First-principles data

According to MS0, Ag6AsPTe8 (Pm) has a calculated bandgap of 0.00 eV.

According to LDA, Ti3Cu4 (I4/mmm) (under biaxial strain of +1.2% in the (001) plane) has a magnetic moment per atom of 0.04 μB per atom.

At the evGW0@r2SCAN level, Ga2TeSe (P6_3mc) shows a calculated smallest direct gap of 1.646 eV. In experiments on GaTe0.5Se0.5 (alloy, monoclinic, C2/m), the band gap is 1.8 eV (nanostructure, photoluminescence).

At the MEAM (force field) level, TiCo (Pm-3m) (under biaxial strain of -2% in the (110) plane) shows a V/N of 12.1 Å³/atom.

According to r2SCAN, ReB3 (R-3m) ((0001) biaxial strain, ε∥ = +3%, ε⊥ = 0) has an average DOS within approximately ±0.2 eV of the Fermi level of 0.358 states/eV per atom and an average in-plane stress (tensile positive) of 18.15 GPa.

At the r2SCAN level, ZrCd2 (I4_1/amd) (under biaxial strain of -1.5% in the (001) plane) shows a V/N of 21.1 Å³/atom.

At the revTPSS level, ZrTiO4 (I41md) (at 6 GPa) shows a V/N of 11.5 Å³/atom.

At the WC level, Pt7Ni (Fm-3m) (ε_[111] = -3%, uniaxial) shows an average DOS within approximately ±0.2 eV of the Fermi level of 1.617 states/eV per atom, a spin polarisation in the vicinity of the Fermi level of -25.77 % and a maximum spin magnetic moment on a single atom of 0.905 μ_B.

According to PBEsol, YTiPt2 (P4/mmm) has an average DOS within approximately ±0.2 eV of the Fermi level of 0.777 states/eV per atom and an avg. Fermi velocity vF of 3.820 10⁵ m/s.

At the PBEsol level, H8P2ClF (F-43m) shows a lowest optical phonon frequency at Γ (imaginary shown as negative) of -110.0 cm^-1, a one-third of the trace of the high-frequency dielectric tensor of 3.579, a directionally averaged long-wavelength refractive index of 1.892 and an optical anisotropy Δn (ne − no) of 0.000.

According to PBEsol, NbRu5C4 (P4/mmm) has a lowest optical phonon frequency at Γ (imaginary shown as negative) of -172.8 cm^-1.

At the LDA level, rhombohedral BiAlO3 shows a calculated bandgap of 2.92 eV.